HSE06@PBE run on Rh2O3 (space group R-3c) finished: calculated band-gap energy = 2.15 eV; vs measured: band gap = 1.4 eV (I)
PBE run on orthorhombic CoFe (space group Imma, #74), (0 1 0) surface, d_slab = 7.9 Å finished: calculated band-gap energy = 0.00 eV; vs measured: bulk CoFe (phase not stated): band gap = 0 eV (metallic, no gap)
r2SCAN run on TiBiScRuO6 (space group R3) finished: calculated band-gap energy = 1.45 eV
PBE0@PBE run on BiSbSe₂Te, 2D sheet finished: calculated band-gap energy = 1.87 eV
HSE06 run on chalcopyrite CdSnAs₂ (space group I4̄2d, #122) (remark: doubtful: the step to a band edge, which was taken from another method's bands, may not hold here) finished: calculated band-gap energy = 0.00 eV; vs measured: band gap = 0.22 eV (polycrystal, 98% dense, thermal activation of high-temperature resistivity)
PBE run on CsNa2BO3 (space group Pmmn), (100) surface, 11.7 Å film finished: calculated band-gap energy = 2.19 eV
HSE06@PBE run on chalcopyrite AgGaSe₂ (space group I4̄2d, #122), (1 1 0) surface, d_slab = 8.6 Å finished: calculated band-gap energy = 2.21 eV; vs measured: bulk AgGaSe2 (I-42d): band gap = 1.83 eV
revPBE run on thortveitite (Sc2Si2O7) (space group C2/m) finished: calculated band-gap energy = 4.30 eV
PBEsol run on rhombohedral Li₂NbBiO₆ (space group R3̄, #148), (112̄0) surface, d_slab = 10.4 Å finished: calculated band-gap energy = 0.93 eV
HSE03 run on tetragonal Sr₂GaTaO₆ (space group I4/m, #87), (1 0 0) surface, d_slab = 8.3 Å finished: calculated band-gap energy = 4.25 eV
HSE06 run on rhombohedral Tl₂O (space group R3̄m, #166), 2D sheet, 1-layer slab finished: calculated band-gap energy = 1.38 eV
HSE06@PBE run on ZrOSe (space group P4/nmm), (100) surface, 9.1 Å film finished: calculated band-gap energy = 2.02 eV
HSE06@PBE run on orthorhombic Ga₃AlP₃Sb (space group Pmm2, #25) finished: calculated band-gap energy = 1.16 eV
PBEsol run on Pb4SeS3 (space group Pm-3m) (remark: doubtful: the gap is so narrow that the bands may be crossed or inverted) finished: calculated band-gap energy = 0.13 eV
HSEsol run on Zn2PbGeO4, sheet finished: calculated band-gap energy = 2.82 eV
r2SCAN run on monoclinic Ge₃Si₂C (space group Cm, #8), (0 1 0) surface, d_slab = 3.6 Å finished: calculated band-gap energy = 0.90 eV
r²SCANh run on orthorhombic HgMg₃S₂Se₂ (space group Amm2, #38) finished: calculated band-gap energy = 2.40 eV
PBEsol run on BiOBr, 2D sheet finished: calculated band-gap energy = 2.39 eV
PBEsol run on rhombohedral WTi₃C₄ (space group R3̄m, #166), (112̄0) surface, d_slab = 7.7 Å finished: calculated band-gap energy = 0.00 eV
HSEsol run on rhombohedral Sc₄AlN₅ (space group R3̄m, #166) finished: calculated band-gap energy = 0.92 eV
HSE06 run on 1T-HfSe₂ (space group P3̄m1, #164) finished: calculated band-gap energy = 0.89 eV; vs measured: band gap = 1.1 eV
PBE run on orthorhombic TiBe₃ (space group Immm, #71) finished: calculated band-gap energy = 0.00 eV
PBE run on zincblende GaN (space group F4̄3m, #216), (1 1 0) surface, d_slab = 9.5 Å finished: calculated band-gap energy = 1.69 eV; vs measured: bulk GaN (zincblende, F-43m): band gap = 3.3 eV (low temperature)
HSE06@PBE run on rhombohedral InGaN₂ (space group R3m, #160), (112̄0) surface, d_slab = 6.8 Å finished: calculated band-gap energy = 1.67 eV; vs measured: In0.5Ga0.5N (alloy, wurtzite, P63mc): band gap = 1.75 eV (film, 295 K, optical absorption)
HSE06 run on monoclinic InTaS₂Se₂ (space group Pm, #6), 2D sheet, 1-layer slab finished: calculated band-gap energy = 0.83 eV
HSEsol run on anatase TiO₂ (space group I4₁/amd, #141), (1 0 0) surface, d_slab = 7.5 Å finished: calculated band-gap energy = 3.83 eV; vs measured: bulk TiO2 (anatase, I41/amd): band gap = 3.2 eV (bulk)
HSE06 run on Mo₂Se₃Te, 2D sheet finished: calculated band-gap energy = 1.82 eV
HSE06@PBE run on tetragonal Zn₄TeSeS₂ (space group P4̄2m, #111) finished: calculated band-gap energy = 2.10 eV
HSE06 run on PbGeS₂, 2D sheet finished: calculated band-gap energy = 2.00 eV
PBE run on SnSiS₂Te₂, 2D sheet finished: calculated band-gap energy = 0.00 eV
PBE run on ZrO₂, (010)-cut slab, ca. 8 Å thick, outermost zirconium exchanged for hafnium finished: calculated band-gap energy = 1.95 eV
PBE+D2 run on orthorhombic Mg₃Zn₂O₅ (space group Immm, #71), (0 0 1) surface, d_slab = 15.1 Å finished: calculated band-gap energy = 1.25 eV